In experiments on BAsO4 (P3121), the volume is 10.25 Å³/atom (diffraction).
Q: What does SevenNet-0 (machine-learned potential) give for quartz-type BAsO4 (P3121)?
A: The volume is 11 Å³/atom.

In the lab, Sb2Te3 (R-3m) at ambient pressure shows a volume of 31.97 Å³/atom (302 K, diffraction).
Q: What does PET-MAD-S 1.6+D3(BJ) (machine-learned potential) give for rhombohedral antimony telluride (R3̄m) (P = 1 GPa)?
A: The volume is 32 Å³/atom.